DFT results

Crystal & Symmetry & Case & Method & Remark & Result & experiment \\
\hline
orthorhombic Cs1 I3 (0 0 1) surface & No. 62 & 5.2 Å film & DFT-PBE & - & mean distance to the nearest neighbour 3.180 Å; distance between the film's outermost nuclei 5.462 Å; shortest distance between two atoms 2.886 Å & - \\
cubic Laves phase Au2Pb & - & Pb-site Sb, 1 in 8 & DFT-r2SCAN & doubtful & substitution energy 0.3 eV & - \\
B1 SrS (1 1 0) surface & - & 10.7 Å film & PET-OMAD-S+D3(BJ) (machine-learned potential) & - & surface energy 1.2 J/m² & - \\
MgZn3O4 & Cm & (010) surface, 6.5 Å film & DFT-r2SCAN & - & ionization energy 6.1 eV & - \\
monoclinic ordered RuGe0.5Si0.5 (0 0 1) surface & No. 4 & 14.5 Å film & DFT-PBE & - & work function 4.5 eV & - \\
monoclinic Au1 Ga8 Sb1 & No. 5 & - & DFT-r2SCAN & - & density of states within about 0.4 eV of the Fermi level 0.375 states/eV per atom & - \\
gamma-Cu5Zn8 & - & - & DFT-PBE & - & lattice constant a 8.887 Å & a = 8.86 Å (γ, cI52) \\
CoPtAl2 & P4/mmm & - & DFT-PBEsol & - & density of states within about 0.4 eV of the Fermi level 0.421 states/eV per atom; spin polarisation near the Fermi level 2.69 %; largest spin moment on one atom 0.740 μB & - \\
rhombohedral C1 Mg1 Ni3 & No. 166 & - & DFT-PBE & doubtful & density of states within about 0.4 eV of the Fermi level 0.688 states/eV per atom & - \\
cubic ordered Cs0.25Rb0.75H & No. 221 & - & SCAN & - & calculated band gap 2.8 eV & - \\
3R-MoS2 & - & 2D sheet, 2 layers & DFT-PBEsol & - & electron effective mass 0.44 electron masses & - \\
rhombohedral Al1 As6 Ga5 & No. 146 & As-site O (site 4 of 4), 1 in 12 & WC & doubtful: the moment doesn't fit the electron count, so bands are partly filled on this k-mesh & net spin moment of the cell 0.817 μB; largest spin moment on one atom 0.277 μB & - \\
cubic ordered Si0.5Ge0.5O2 & No. 216 & - & SevenNet-0 (machine-learned potential) & - & volume 19 Å³ per atom & - \\
monoclinic Ba2 O9 Sr1 Ti3 & No. 6 & - & DFT-PBE & - & lattice constant a 4.062 Å; lattice constant b 3.962 Å; lattice constant c 12.19 Å; β of the conventional cell 90.46 ° & - \\
Pt3 S2 Se6 Sn1 & - & 2D sheet & DFT-r2SCAN & doubtful & ionization energy 6.1 eV & - \\
orthorhombic Mg2 O3 Zn1 (0 1 0) surface & No. 71 & 8.6 Å film & WC & doubtful: it includes the strain energy of another functional's geometry & surface energy 1.1 J/m² & - \\
orthorhombic Sb2 Se3 & No. 62 & 2D sheet, 1 layer & DFT (LDA) & - & ionization energy 5.4 eV & Sb2 Se3 (orthorhombic, Pbnm setting, Pnma): ionisation energy = 5.13 eV ((100) face, XPS valence band edge and secondary electron cut-off) \\
YPtGe & F-43m & - & DFT (LDA) & - & density of states within about 0.4 eV of the Fermi level 0.956 states/eV per atom & - \\
tetragonal Al1 Ru2 Ta1 (1 1 0) surface & No. 123 & 8.7 Å film & PET-OMAD-S (machine-learned potential) & - & surface energy 2.6 J/m² & - \\
orthorhombic Ag1 Au2 In4 Sn3 & No. 38 & - & DFT-PBEsol & doubtful & density of states within about 0.4 eV of the Fermi level 0.413 states/eV per atom & - \\
L10 NiCu (1 1 0) surface & No. 123 & 10.6 Å film & BLYP & - & surface energy 1.6 J/m² & - \\
monoclinic As1 In3 P2 & No. 8 & - & PET-MAD-S 1.6+D3(BJ) (machine-learned potential) & - & elastic Debye temperature 266.0 K & - \\
monoclinic Au1 Cs2 Cu1 O2 (0 1 0) surface & No. 12 & 8.7 Å film & DFT-PBEsol & - & ionization energy 2.5 eV & - \\
trigonal Al3 As2 Ga3 P1 Sb3 & No. 157 & - & PET-MAD-S 1.6+D3(BJ) (machine-learned potential) & - & shear modulus (Hill average) 34.79 GPa; Young's modulus (Hill average) 88.28 GPa; highest zone-centre vibration of the computed cell 373.4 cm⁻¹; energy of mixing from GaAlAsSb and GaAlPSb in the P3m1 structure -1.642 meV/atom; Poisson's ratio (Hill average) 0.269; Vickers hardness (empirical estimate) 5.254 GPa & - \\